Within DFT (r2SCAN), Cs2NaFeCl6 double perovskite (Fm-3m) is found to have a net magnetic moment μ of 0.50 Bohr magnetons per atom.
Within r²SCAN+SOC, Mn₂AsPSe₈ (P1̄, no. 2) is found to have a net magnetic moment μ of 0.40 Bohr magnetons per atom.
Within HLE17, Y3Co2Ga (P4/mmm) (remark: doubtful) is found to have a net magnetic moment μ of 0.19 Bohr magnetons per atom.
RuScBa₂O₆ (R3̄m, no. 166) (constrained to the Ba₂LaRuO₆ lattice) was studied in MGGAC, where its net magnetic moment μ equals 0.30 Bohr magnetons per atom.
ZnMn₃C (Pm3̄m, no. 221) (+2.4% equibiaxial strain in (110)) was studied in MS-B86bl, where its net magnetic moment μ equals 1.93 Bohr magnetons per atom. Experiment gives unstrained ZnMn3C (perovskite, Pm-3m) a saturation moment per atom of 0.948 μB (printed per Mn atom).
RuLaBa₂O₆ (R3̄, no. 148) was studied in DFT-PBEsol (remark: not the ground state), where its net magnetic moment μ equals 0.30 Bohr magnetons per atom.
AgTiF₆ (P1̄, no. 2) (+0.5% equibiaxial strain in (001)) was studied in DFT (r2SCAN), where its net magnetic moment μ equals 0.12 Bohr magnetons per atom.
RbReCl6 (R-3) (-1% biaxial strain in the (10-10) plane) was studied in PBEsol+SOC, where its net magnetic moment μ equals 0.23 Bohr magnetons per atom.
Within HSE12s, YCr2GeSi (I4mm) (remark: not the ground state) is found to have a net magnetic moment μ of 1.43 Bohr magnetons per atom.
Within DFT (r2SCAN), Ce3Ni2O6 (I4/mmm) (remark: doubtful) is found to have a net magnetic moment μ of 0.36 Bohr magnetons per atom.
Within DFT (LDA), nickel metasilicate (R3c, no. 161) is found to have a net magnetic moment μ of 0.40 Bohr magnetons per atom.
B19 AuTi (-3% equibiaxial strain in (100)) was studied in TPSS, where its net magnetic moment μ equals 0.43 Bohr magnetons per atom.
SrInFeF6 (P3m1) was studied in r²SCAN+rVV10, where its net magnetic moment μ equals 0.56 Bohr magnetons per atom.
Ni₅Pt (P4/mmm, no. 123) was studied in BLYP+SOC, where its net magnetic moment μ equals 0.54 Bohr magnetons per atom.
Within DFT (r2SCAN), PtCu₂Fe (P4/mmm, no. 123) is found to have a net magnetic moment μ of 0.90 Bohr magnetons per atom.
InRh₂Fe (P4/mmm, no. 123) (at 9 GPa) was studied in hybrid DFT (HSE06), where its net magnetic moment μ equals 1.28 Bohr magnetons per atom.
V₃Ba₂O₉ (P2₁, no. 4) (-1% equibiaxial strain in (001)) was studied in DFT (r2SCAN), where its net magnetic moment μ equals 0.07 Bohr magnetons per atom.
CuPd₃Fe₂ (P4/mmm, no. 123) was studied in DFT (r2SCAN), where its net magnetic moment μ equals 1.21 Bohr magnetons per atom.
Within hybrid DFT (HSE06), nickel phosphorus triselenide (C2/m, no. 12) (remark: not the ground state) is found to have a net magnetic moment μ of 0.40 Bohr magnetons per atom.
Within vdW-DF-C09, MoSrF₆ (I4/m, no. 87) (uniaxial strain ∥ [110]: +2%, transverse dimensions constant) is found to have a net magnetic moment μ of 0.25 Bohr magnetons per atom.
Ni₄FeGe₃ (P4/mmm, no. 123) was studied in hybrid DFT (HSE06), where its net magnetic moment μ equals 0.57 Bohr magnetons per atom.
FePtF6 (R-3) (on the lattice of CuPtF6) was studied in DFT-PBEsol, where its net magnetic moment μ equals 0.50 Bohr magnetons per atom.
AgCeGe (P6₃mc, no. 186) was studied in PBEsol+SOC, where its net magnetic moment μ equals 0.31 Bohr magnetons per atom.
CrTiCN (R3m) (at 7.5 GPa) was studied in hybrid DFT (HSE06), where its net magnetic moment μ equals 0.70 Bohr magnetons per atom.
Within DFT (r2SCAN), AlCo₃V₂ (P4/mmm, no. 123) is found to have a net magnetic moment μ of 0.69 Bohr magnetons per atom.
Within DFT (r2SCAN), L12-ordered Pt₃Co (remark: doubtful) is found to have a net magnetic moment μ of 0.73 Bohr magnetons per atom. When it is measured, the saturation moment per atom is 0.7 μB.
Within HSEsol, Pt₅Mn (P2/m, no. 10) is found to have a net magnetic moment μ of 0.96 Bohr magnetons per atom.
Within SCAN, MnFeLaSi₂ (I4̄m2, no. 119) is found to have a net magnetic moment μ of 1.14 Bohr magnetons per atom.
CuPd₂Fe (P4/mmm, no. 123) (uniaxial strain ∥ [001]: +1.5%, transverse dimensions constant) was studied in optPBE-vdW, where its net magnetic moment μ equals 0.88 Bohr magnetons per atom.
Within DFT (LDA), Ti3Co2Cu (P4/mmm) (-3% biaxial strain in the (001) plane) is found to have a net magnetic moment μ of 0.00 Bohr magnetons per atom.
MnZnS2 (P-4m2) was studied in rVV10, where its net magnetic moment μ equals 0.00 Bohr magnetons per atom.
Within optB86b-vdW+SOC, Al₂Fe₃Hf (Cmmm, no. 65) is found to have a net magnetic moment μ of 0.18 Bohr magnetons per atom.